Q: What does rev-vdW-DF2 give for Cr substituting for W in WMoS3Se in P3m1 (1 in 4) (remark: doubtful)?
A: The substitution energy is 0.6 eV.

Task: estimate the HSEsol result for a sheet of Sn2S3Se in Pm (1 layer) (remark: doubtful).
Answer: electron affinity 5.1 eV

Q: What does DFT (PBE) give for GaAl$_3$Sb$_4$ (11$\bar{2}$0) in R3m, #160 (6.6 Å thick layer)?
A: The mean NN distance is 2.690 Å, the slab thickness between the outermost nuclei is 4.934 Å and the minimum nearest-neighbour distance is 2.676 Å.

Q: What does DFT (PBE) give for Hf$_3$O$_8$ in Cmmm, #65?
A: The heat of formation is -2.4 eV per atom.

Task: estimate the revPBE result for a neutral indium vacancy in InGaP$_2$ in P3m1, #156 (36-site supercell, all Δμ = 0 relative to the elemental phases) (remark: doubtful: it includes the strain energy of another functional's geometry).
Answer: formation energy 2.9 eV

Q: What does PET-MAD-S 1.6 (machine-learned potential) give for TiTaGe$_2$Si$_2$ (100) in C2, #5 (8.5 Å thick layer)?
A: The specific surface energy is 1.8 J/m².

Task: estimate the DFT (PBEsol) result for tetragonal Y2ScInF12 in I-42m.
Answer: computed E$_g$ 5.5 eV

Q: What does DFT-LDA give for Ag$_3$AuS$_2$ (0001) in R32, #155 (5.5 Å thick layer)?
A: The ionization potential is 5.5 eV.

Task: estimate the r2SCAN meta-GGA result for PtS (101) in P4$_2$/mmc, #131 (12.1 Å thick layer).
Answer: specific surface energy 0.9 J/m²

Task: estimate the DFT (PBEsol) result for the (11-20) surface of HfN in P63mc (5.2 Å film).
Answer: mean NN distance 2.033 Å, slab thickness between the outermost nuclei 3.538 Å and minimum nearest-neighbour distance 2.022 Å

Task: estimate the DFT (PBE) result for β-Cu$_2$HgI$_4$ (101) in I$\bar{4}$2m, #121 (5.6 Å thick layer).
Answer: electron affinity 4.1 eV

Q: What does DFT (PBEsol) give for In$_3$GaPSb$_3$ in Pmm2, #25?
A: The lattice constant a is 4.420 Å, the lattice parameter b is 4.428 Å and the lattice constant c is 12.52 Å.

Task: estimate the DFT-LDA result for Na$_4$ZrCO$_6$ (100) in C2, #5 (4.7 Å thick layer).
Answer: ionization potential 4.3 eV

Task: estimate the r2SCAN meta-GGA result for manganese on the magnesium site (next to 2 Se and 2 Te) in Mg$_3$SeTe$_2$ in I$\bar{4}$m2, #119 (16.7% Mn doping).
Answer: net μ$_{spin}$ per cell 5 μ_B and highest spin magnetic moment among all atomic sites 4.411 μ_B

Task: estimate the HSE06@PBE result for a neutral tellurium vacancy in a sheet of Al$_2$TeSe (periodic cell with 36 atoms) (remark: doubtful).
Answer: ionization potential 5.6 eV

Task: estimate the r2SCAN meta-GGA result for an atomically thin sheet of PdTaNbSe$_6$ in Cm, #8 (layer count 2).
Answer: density of electronic states g(E) within roughly 0.2 eV on either side of the Fermi level 0.130 states/eV per atom

Task: estimate the DFT-LDA result for Fe$_2$Si (10$\bar{1}$0) in P$\bar{3}$m1, #164 (13.6 Å thick layer).
Answer: density of electronic states g(E) within roughly 0.2 eV on either side of the Fermi level 0.775 states/eV per atom, DOS spin polarization near E$_F$ 0.10 % and highest spin magnetic moment among all atomic sites 2.545 μ_B

Task: estimate the DFT (PBE) result for Sr$_3$NbTi$_2$O$_9$ in P4/mmm, #123.
Answer: lattice constant a 3.986 Å and lattice constant c 11.96 Å

Task: estimate the PET-OMat-S (machine-learned potential) result for FeNi$_6$ in C2/m, #12.
Answer: frequency of the lowest Γ-point optical mode (negative values denote imaginary frequencies) 133.8 cm⁻¹

Q: What does PET-OMat-S (machine-learned potential) give for Ni$_2$Cu$_3$ (10$\bar{1}$1) in R$\bar{3}$m, #166 (6.4 Å thick layer)?
A: The specific surface energy is 2.0 J/m².

Task: estimate the DFT (PBEsol) result for indium on the cadmium site in Pb$_3$CdTe$_4$ in R$\bar{3}$m, #166 (1 of 4 replaced).
Answer: lattice constant a 4.481 Å, lattice constant c 43.94 Å, average bond length at the dopant site (6 nearest neighbors) 3.096 Å and relative change in volume per atom 0.490 %

Task: estimate the DFT (PBEsol) result for an atomically thin sheet of ScSbS$_3$ (remark: doubtful).
Answer: electron affinity 5.2 eV

Q: What does PET-OMat-S (machine-learned potential) give for a neutral vanadium vacancy in VNbC$_2$ in P$\bar{6}$m2, #187 (36-site supercell, all Δμ = 0 relative to the elemental phases)?
A: The formation energy is 5.7 eV.

Q: What does r²SCAN+D3(BJ) give for Al8Te2Se3S3 in Cm?
A: The lattice constant a is 16.66 Å, the lattice parameter b is 3.763 Å, the lattice constant c is 12.97 Å, the mass per unit volume is 3.301 g/cm3, the mean NN distance is 2.422 Å and the lattice angle β of the conventional cell is 95.95 degrees.

Task: estimate the PBEsol+D3(BJ) result for a sheet of rhombohedral Bi2Te3 in R-3m (2 layers).
Answer: computed E$_g$ 0.6 eV
Experimentally, Bi2Te3 (rhombohedral tetradymite, R-3m) has a band gap of 0.14 eV (film, 10 layers, 300 K, ARPES).

Task: estimate the DFT (PBEsol) result for Au substituting for Pd in Heusler LiPd2Ge in Fm-3m (1 in 16).
Answer: substitution energy 0.7 eV

Q: What does DFT (PBEsol) give for a neutral niobium vacancy (3-fold site) in Nb$_3$AlC$_2$ in P6$_3$/mmc, #194 (periodic cell with 48 atoms)?
A: The density of electronic states g(E) within roughly 0.4 eV on either side of the Fermi level is 0.304 states/eV per atom.

Q: What does HSE06@PBE give for a sheet of Sn3GeSe8 in P2/m (1 layer)?
A: The computed E$_g$ is 1.1 eV.

Q: What does PBE+D3(BJ) give for AgCuIn$_4$ (100) in I422, #97 (13.7 Å thick layer) (remark: doubtful: it includes the strain energy of another functional's geometry)?
A: The specific surface energy is 0.9 J/m².

Task: estimate the SevenNet-0 (machine-learned potential) result for oxygen on the germanium site in zinc-blende SiGe (1 of 16 replaced).
Answer: substitution energy -0.8 eV

Task: estimate the PET-OMat-S (machine-learned potential) result for NiSi (010) in Pmmn, #59 (8.1 Å thick layer).
Answer: specific surface energy 1.7 J/m²

Task: estimate the r2SCAN meta-GGA result for NbVB$_4$ in Immm, #71.
Answer: density of electronic states g(E) within roughly 0.4 eV on either side of the Fermi level 0.361 states/eV per atom